Within HSE, HP-Bi2O3 is found to have a calculated least direct gap of 2.73 eV, a calculated band gap with spin-orbit coupling of 2.62 eV, a density of 9.48 g/cm³ and an energy above competing phases of 51 meV/atom. Experiment gives Bi2O3 (P21/c) a band gap of 2.8 eV (approximate). Experiment gives Bi2O3 (monoclinic, P21/c) a density of 9200 kg/m³. Experiment gives Bi2O3 (β, tetragonal, P-421c) a band gap of 2.58 eV.
Within HSE, Mo1 O6 V3 in R3, #146 is found to have a calculated least direct gap of 1.81 eV.
Cr1 Nd1 O3 in Pnma, #62 was studied in r2SCAN+U (remark: 4f levels left out), where its calculated least direct gap equals 3.00 eV. Measurements on it find an optical gap of 3.1 eV (at room temperature, from a Tauc plot of absorption, on a polycrystal).
Within HSE, Bi1 O3 Sc1 in C2/c, #15 is found to have a calculated least direct gap of 4.18 eV, a calculated band gap with spin-orbit coupling of 3.73 eV, a density of 7.26 g/cm³ and an energy above competing phases of 36 meV/atom.
Be2 N3 P1 in Cmc2_1, #36 was studied in HSE, where its calculated least direct gap equals 6.47 eV.
Within r2SCAN0, Ca3 O8 V2 in Cmce, #64 is found to have a calculated least direct gap of 6.49 eV, a density of 3.25 g/cm³ and an energy above competing phases of 34 meV/atom. In the lab, Ca3 O8 V2 (II, trigonal, R3c) shows a density of 3.177 g/cm³ (X-ray). In the lab, Ca3 O8 V2 (R3c) shows an optical gap of 3.5 eV (fundamental absorption boundary, optical absorption).
O6 Pr3 Sc1 in R-3, #148 was studied in HSE (remark: 4f levels left out), where its calculated least direct gap equals 5.81 eV and its calculated band gap with spin-orbit coupling equals 5.70 eV.
Lu2Ge2O7 in C2/m was studied in HSE, where its calculated least direct gap equals 5.74 eV, its calculated band gap with spin-orbit coupling equals 5.74 eV, its density equals 6.71 g/cm³ and its energy above competing phases equals -24 meV/atom.
Within HSE, Mg2 Se4 Sn1 in Pnma, #62 is found to have a calculated least direct gap of 2.36 eV.
Within HSE, Ac1 As1 O1 in P222_1, #17 is found to have a calculated least direct gap of 1.09 eV.
defect chalcopyrite ZnGa2S4 was studied in r²SCAN, where its calculated least direct gap equals 2.93 eV.
Rb3AlO3 in C2/m was studied in HSE, where its calculated least direct gap equals 4.29 eV.
Within HSE, Ba2PbCeO6 in P21/c is found to have a calculated least direct gap of 3.74 eV.
Within HSE, M-type GdTaO4 in C2/c, #15 is found to have a calculated least direct gap of 5.90 eV and a calculated band gap with spin-orbit coupling of 5.72 eV.
Within r2SCANh, Ba4Ta2O9 in P-6 is found to have a calculated least direct gap of 4.91 eV, a calculated band gap with spin-orbit coupling of 4.86 eV, a density of 6.75 g/cm³ and an energy above competing phases of 15 meV/atom.
Within HSE, stannite Cu2ZnGeS4 is found to have a calculated least direct gap of 1.68 eV. In the lab, Cu2ZnGeS4 (I-42m) shows a band gap of 2.25 eV (stannite, 300 K, direct).